cinnabar-type HgSe (P3121), on the lattice of CdSe by MGGAC → calculated energy band gap 1.3 eV [observed: unstrained HgSe (F-43m): band gap = 0.0 eV (zero-gap material)]
LiTlInNbTe4 (I222, orthorhombic) by DFT (r2SCAN) → calculated energy band gap 1.3 eV
V3Zn6Al2Ga (C2/m, monoclinic), under an applied pressure of 6 GPa by HISS → calculated energy band gap 0.0 eV
sodium arsenide (P63/mmc, hexagonal), using the Na3Sb cell parameters by hybrid DFT (HSE06) → calculated energy band gap 0.3 eV
BaCa2Ta2O8 (R3m, rhombohedral) by hybrid DFT (HSE06) → calculated energy band gap 5.6 eV
Rh3Cu2In (P4/mmm, tetragonal), using the Rh3Zn2In cell parameters by hybrid DFT (HSE06) → calculated energy band gap 0.0 eV
B1 strontium sulfide by DFT (r2SCAN) → calculated energy band gap 2.9 eV [observed: band gap = 4.1 eV]
CdSnAsSb (R3m, rhombohedral), under uniaxial strain of +4.5% in the [0001] direction, other dimensions fixed by hybrid DFT (HSE06) → calculated energy band gap 0.0 eV
NbTi3N4 (Pmmm, orthorhombic) by HISS → calculated energy band gap 0.0 eV
WMo2STe3Se2 (Cm, monoclinic), +3% (001) biaxial strain by RS-DDH → calculated energy band gap 0.9 eV
NaSrIrH6 (F-43m, cubic) by TPSS → calculated energy band gap 3.6 eV
ScAuGe (F-43m, cubic), under uniaxial strain of +0.8% in the [111] direction by evGW0@r2SCAN → calculated energy band gap 0.4 eV
Y3Au2In (P4/mmm), +2% biaxial strain in the (100) plane by DFT-PBEsol → calculated energy band gap 0.0 eV
TiCu3S4 (P-43m) by hybrid DFT (HSE06) → calculated energy band gap 0.0 eV
NaRbBi2S4 (C2, monoclinic) by DSH → calculated energy band gap 2.6 eV
gadolinium vanadate (I41/a, tetragonal) by DFT (r2SCAN) → calculated energy band gap 3.2 eV
Sn3Ge2C (I-4m2, tetragonal), under uniaxial strain of +2% in the [001] direction, other dimensions fixed by DFT (r2SCAN) → calculated energy band gap 0.0 eV
Tl2SnZn2Te4 (C2/m, monoclinic), using the Cs2SnZn2Te4 cell parameters by DFT-PBEsol → calculated energy band gap 0.5 eV
NiCuSn4 (P4/mmm, tetragonal), under +2.4% shear between [110] and [001] by HSE12s → calculated energy band gap 0.0 eV
LiCuHfBr6 (R3, rhombohedral), under +2.25% shear between [1-100] and [0001] by mBEEF → calculated energy band gap 2.1 eV
FeAlGe (P4/nmm, tetragonal) by MS-PBEl → calculated energy band gap 0.0 eV
MoPt2-type VPt2 (Immm, orthorhombic) by HSEsol → calculated energy band gap 0.0 eV
In3AlP3As (Cm, monoclinic) by DFT (r2SCAN) → calculated energy band gap 1.2 eV
TiIrCoIn (F-43m, cubic) by optB88-vdW+SOC → calculated energy band gap 0.0 eV